PBEsol gives L13 CuPt3 an atomic volume of 14.2 Å³/atom. PBEsol gives Zr2B (zirconium boride) in R3m an atomic volume of 16.5 Å³/atom. r2SCAN predicts that NiO6SrTe in P312 has an atomic volume of 13.2 Å³/atom. MS0 predicts that Cl2H4O2Sr in C2/m has an atomic volume of 17.5 Å³/atom. As measured, Cl2H4O2Sr (C2/c) has a volume of 13.23 Å³/atom (2 K, diffraction). PBEsol gives β-Lu2O7Si2 (+1.5% equibiaxial strain in (100)) an atomic volume of 12.7 Å³/atom. In experiments on unstrained Lu2O7Si2 (C2/m), the volume is 12.51 Å³/atom (293 K, diffraction). r²SCAN+SOC predicts that the Ta-W-Ti compound TaW2Ti in Pm has an atomic volume of 16.5 Å³/atom. MACE-MPA-0 (machine-learned potential) gives Rb2KTlCl4 (rubidium potassium thallium chloride) in P2/m an atomic volume of 35.6 Å³/atom. SevenNet-0 (machine-learned potential) gives the V-Cr-W compound V3Cr2W7 in Immm an atomic volume of 14.7 Å³/atom. MACE-MPA-0 (machine-learned potential) predicts that HLaSTe in Pm has an atomic volume of 27.0 Å³/atom. r2SCAN predicts that YTa2Ga4 in I4/mmm has an atomic volume of 17.8 Å³/atom. r2SCAN gives In2GeTe in I-42d an atomic volume of 32.7 Å³/atom. r2SCAN predicts that HfIrAuIn in F-43m has an atomic volume of 18.1 Å³/atom. r²SCAN+SOC gives CuHg2S4Sb in I-42m an atomic volume of 24.5 Å³/atom. LDA gives the Cu-Au-Sn compound CuAuSn8 in C222 an atomic volume of 23.6 Å³/atom. AM05 predicts that Hf3Si (hafnium silicide) in Pm-3m has an atomic volume of 18.8 Å³/atom. PET-MAD-S 1.6 (machine-learned potential) predicts that the Ta-Ir-Cu compound TaIr2Cu in I4/mmm (-0.8% equibiaxial strain in (001)) has an atomic volume of 14.5 Å³/atom.